- Si (C2/m), +2.4% equibiaxial strain in (010): rMS-RPBEl harmonic average of the effective mass of holes over crystal directions 0.288 m₀ [experiment: unstrained Si (Fd-3m): hole mass 0.49 m_e (300 K)]
- K4CdZnSn2 (C2/m), C2/m order with 33% unlike pairs: DFT (PBEsol) ΔE relative to the C2/m ordered structure (100% unlike pairs) 0.052 meV/atom
- Sc₃Ti₂N₄ (R3̄m): PET-OMAD-S (machine-learned potential) lowest Γ-point phonon frequency excluding acoustic modes (imaginary reported as negative) 95.10 cm-1
- Hf₃Ga₅ (Pmmm): AM05 DOS within ~0.2 eV of E_F 0.478 states/eV per atom
- Nb₄W₂Si₃Ge (Immm): DFT (PBEsol) enthalpy of formation -0.49 eV/atom
- ZrMo3V2N6 (P3m1): PET-OMat-S (machine-learned potential) lowest Γ-point phonon frequency excluding acoustic modes (imaginary reported as negative) 93.68 cm-1
- In₂Sb₄O₈BrCl (I4/mmm): DFT (r2SCAN) CBM effective mass 0.27 m₀
- RuCo₂CuRh₂Al₆ (Pmm2): HSEsol V/N 12.2 Å³/atom
- Mn₃CoPtNi₇ (Pmm2): PET-OMat-S (machine-learned potential) (remark: without LO-TO splitting) highest-frequency Γ mode without LO–TO splitting 279 cm-1
- C₁₄H₁₄I₆Sn (Cc), at a pressure of 3 GPa: hybrid DFT (HSE06) calculated smallest direct gap 1.273 eV, harmonic average of the effective mass of holes over crystal directions 0.794 m₀
- SrAu2GeO4 (I222), -3% uniaxial strain along [010]: revPBE0 calculated smallest direct gap 2.771 eV
- Zr3O (P6322), -0.5% biaxial strain in the (0001) plane: DFT (PBEsol) V/N 17.3 Å³/atom [experiment: unstrained Zr3O (R-3c): volume 17.83 Å³/atom (diffraction)]
- Fe₄Ir₂GaSn (P4̄m2), using the Fe₄Ir₂GaGe cell parameters: hybrid DFT (HSE06) magnetic moment 1.53 Bohr magnetons per atom
- Ni3Se4 (Fd-3m), +0.5% biaxial strain in the (001) plane: DFT (r2SCAN) calculated E_g 0.00 eV [experiment: unstrained Ni3Se4 (C2/m): band gap 0 eV (metallic, no gap)]
- CrPt₄RhP (P4/mmm): PET-OMat-S (machine-learned potential) (remark: without LO-TO splitting) highest-frequency Γ mode without LO–TO splitting 329 cm-1
- Cu₇Fe (Fm3̄m): MACE-MPA-0 (machine-learned potential) (remark: not the ground state) V/N 12.1 Å³/atom